First-principles data

1. hexagonal magnesium boron nitride (Mg₃BN₃) (P6₃/m, No. 176), at 3 GPa: DFT (PBEsol) volume 10 Å^3/atom; vs lab value: Mg3BN3 (P63/mmc) at ambient pressure: volume 12.46 Å³/atom (diffraction)
2. GaB2NSb2 (P3m1): PET-MAD-S 1.6 (machine-learned potential) volume 16 Å^3/atom